Simulation summary

CaMg2 in P63/mmc, hexagonal by r2SCAN meta-GGA -> cell volume per atom 28 Å³/atom; vs experiment: volume = 28.74 Å³/atom (293 K, diffraction)
CrFeO3 in R-3, rhombohedral by r2SCAN meta-GGA -> net magnetization 0.4 μB/atom
KLaSiS4 in P21 by r2SCAN+rVV10 -> D_calc 3.12 g/cc, energy above the convex hull of competing phases -41 meV/atom, atomisation energy per atom 4.89 eV atom⁻¹; vs experiment: KLaSiS4 (monoclinic): density = 3.127 g/cm³ (single crystal, from X-ray cell)
Ag2BeO4Si in I-4, tetragonal by DFT (PBEsol) -> computed min. direct gap 1.23 eV